{"compound": "LuN", "space_group": "F-43m", "method": "HSE06", "volume per atom [Å³ per atom]": 16.9, "experiment": "LuN (Fm-3m): volume 13.53 Å³/atom (diffraction)"}
{"compound": "tetragonal GaAl2N3", "space_group": "I4/mmm", "method": "PET-OMAD-S (machine-learned potential)", "volume per atom [Å³ per atom]": 8.7}
{"compound": "cubic TiRhCuAl", "space_group": "F-43m", "method": "HSE06", "volume per atom [Å³ per atom]": 13.8}
{"compound": "CsICl2", "space_group": "R-3m", "method": "r2SCAN", "volume per atom [Å³ per atom]": 36.3, "experiment": "volume 35.27 Å³/atom (diffraction)"}
{"compound": "rhombohedral GaAlS3", "space_group": "R3c", "method": "PET-OMAD-S (machine-learned potential)", "volume per atom [Å³ per atom]": 17.5}
{"compound": "GdVO4", "space_group": "P4/nbm", "method": "r2SCAN", "volume per atom [Å³ per atom]": 12.1, "experiment": "GdVO4 (I41/amd): volume 13.86 Å³/atom (293 K, diffraction)"}
{"compound": "Ra2ErMoO6", "space_group": "Fm-3m", "method": "PBEsol+U", "remark": "doubtful", "volume per atom [Å³ per atom]": 14.8}
{"compound": "rhombohedral Ge9C", "space_group": "R3m", "system": "+1.6% axial strain in the [0001] direction", "method": "r2SCAN", "volume per atom [Å³ per atom]": 20.9}
{"compound": "monoclinic Ca2MoO5", "space_group": "C2", "method": "PET-OMAD-S (machine-learned potential)", "volume per atom [Å³ per atom]": 14.8}
{"compound": "Tl2Au4SbBi", "space_group": "Fmmm", "method": "PET-MAD-S 1.6 (machine-learned potential)", "volume per atom [Å³ per atom]": 25.1}
{"compound": "ZrTe", "space_group": "P-6m2", "method": "r2SCAN", "volume per atom [Å³ per atom]": 24.3, "experiment": "volume 23.68 Å³/atom (diffraction)"}
{"compound": "rhombohedral VMo4", "space_group": "R-3m", "method": "HISS", "volume per atom [Å³ per atom]": 14.8}